1. Hf$_{2}$SnVO$_{8}$ [Cmm2, No. 35]: PET-OMat-S (machine-learned potential) bulk modulus B$_{0}$ 201 GPa
2. Pb$_{2}$CaS$_{3}$ [P$\bar{3}$m1, No. 164]: DFT-r2SCAN formation energy from the elements -1.27 eV per atom
3. ordered Si$_{0.5}$Ge$_{0.5}$ [R3m, No. 160]: DFT-r2SCAN lowest optical phonon frequency at Γ (imaginary shown as negative) 48.27 cm^-1, orientation-averaged phonon thermal conductivity at 300 K 95.79 W/mK, κ$_{L}$ perpendicular to c at 300 K 105.3 W/mK, c-axis phonon thermal conductivity κ$_{ph}$ at T = 300 K 76.71 W/mK, isotopically pure lattice thermal conductivity κ$_{pure}$ at 300 K, averaged over x, y and z 135.7 W/mK
4. scheelite-type SrWO$_{4}$, uniaxial strain ε = +0.75% along [110]: DFT-PBEsol cell volume per atom 14.4 Å³ per atom
5. CrB-type NbB [Cmcm]: DFT-PBEsol average DOS within approximately ±0.2 eV of the Fermi level 0.236 states/eV per atom, mean Fermi speed 6.020 10⁵ m/s
6. Ir [R$\bar{3}$m, No. 166]: DFT-r2SCAN cell volume per atom 14.2 Å³ per atom; vs measured: Ir (Fm-3m): volume 14.15 Å³/atom (diffraction)
7. CoNi$_{2}$CuAl$_{4}$ [Pmmm, No. 47]: r²SCAN+rVV10 cell volume per atom 11.8 Å³ per atom
8. TiSiC$_{2}$ [R3m, No. 160], (0001) biaxial strain, ε = +2%: DFT-r2SCAN static k value 18.3
9. CaAlGaTe$_{4}$ [Ama2, No. 40]: DFT-PBEsol cell volume per atom 30.3 Å³ per atom
10. Mn3Pt [Pm-3m]: MVS calculated band-gap energy 0.00 eV; vs measured: Mn3Pt (cubic L1_2, Pm-3m): band gap 0 eV (metallic, no gap)
11. ZnWSe$_{4}$ [C2/c, No. 15], under 3 GPa: rVV10 cell length a 7.794 Å, b lattice parameter 16.23 Å, c-axis lattice parameter 5.816 Å, density 6.634 g/cm^3, ⟨d$_{NN}$⟩ 2.439 Å, minimum first-shell coordination distance d$_{min}$ of Se 2.387 Å
12. PbO$_{2}$ [I4/m, No. 87], -4.5% strain along the [110] axis, no transverse cell relaxation: DFT-HSE06 calculated E$_{g}$^dir 1.864 eV, energy difference ΔE with respect to the unstrained lattice 10.34 meV per atom, uniaxial normal stress (compression negative) -4.270 GPa
13. Cu2MnGeS2Te2 [Fmm2]: TASK highest spin magnetic moment among all atomic sites 4.465 Bohr magnetons
14. ordered CdGe$_{0.5}$Si$_{0.5}$AsP [C2, No. 5]: r²SCAN+SOC effective mass of electrons 0.10 mₑ
15. ordered Nb$_{0.2}$Ta$_{0.8}$ [I4/mmm, No. 139], using the NbW$_{4}$ cell parameters: DFT-r2SCAN ρ(300 K) 12.6 uOhm cm
16. WRuAg$_{2}$ [I$\bar{4}$m2, No. 119]: PET-OMat-S (machine-learned potential) cell volume per atom 15.8 Å³ per atom
17. Ag$_{4}$CaBi$_{2}$ [R$\bar{3}$m, No. 166]: TM formation energy from the elements -0.19 eV per atom
18. B2NAs [I-42d]: DFT-HSE06 calculated E$_{g}$^dir 3.055 eV
19. MoGaSb [I4mm, No. 107]: DFT-r2SCAN ρλ along the c-axis 70.43 10⁻¹⁶ Ω m²
20. NaIBr$_{2}$ [R$\bar{3}$m, No. 166]: DFT-PBEsol lowest optical phonon frequency at Γ (imaginary shown as negative) 54.38 cm^-1
21. YHgO$_{6}$I [P312, No. 149], using the AcHgO$_{6}$I cell parameters: DFT-r2SCAN calculated band-gap energy 1.51 eV
22. CaMg$_{2}$AsP [P3m1, No. 156], m/n superlattice, m = 1, n = 1: MGGAC effective mass of electrons 0.43 mₑ
23. ZnRhIn2 [P4/mmm]: DFT-PBEsol formation energy from the elements -0.09 eV per atom
24. Cd$_{5}$ZnSSe$_{5}$ [R3, No. 146], (0001) biaxial strain, ε = -0.5%: DFT-PBEsol (remark: without LO-TO splitting) maximum zone-center phonon frequency (no LO-TO splitting) 273 cm^-1
25. ordered Ta$_{1.5}$Nb$_{0.5}$WAg [Pmm2, No. 25]: DFT-r2SCAN λ$_{e}$-ph 0.674, mean free path l$_{e}$ of conduction electrons at 300 K 3.266 nm
26. Li$_{2}$YBiTe$_{4}$ [P2/m, No. 10]: DFT-PBEsol formation energy from the elements -0.91 eV per atom
27. NbW4Mo [P3m1]: DFT-HSE06 (remark: doubtful: it includes the strain energy of another functional's geometry) formation energy from the elements -0.04 eV per atom
28. ScInSe2O6F2 [Pm]: DFT-PBEsol (remark: doubtful) effective mass of electrons 1.54 mₑ
29. CdFe$_{2}$SiP [I4mm, No. 107]: DFT-PBEsol cell volume per atom 13.3 Å³ per atom
30. ordered Ga$_{0.5}$Al$_{0.5}$N [Cm, No. 8]: HISS calculated E$_{g}$^dir 5.356 eV
31. Hf$_{2}$TaN$_{3}$ [Immm, No. 71]: HLE17 calculated band-gap energy 0.00 eV
32. SrNiSiN [P4/nmm, No. 129]: DFT-PBEsol lowest optical phonon frequency at Γ (imaginary shown as negative) 109.3 cm^-1, phonon contribution to the basal-plane electrical resistivity at 300 K 32.03 uOhm cm, phonon resistivity ρ$_{ph}$ parallel to c at T = 300 K 96.59 uOhm cm, λ$_{e}$-ph 0.342, mean free path l$_{e}$ of conduction electrons at 300 K 5.768 nm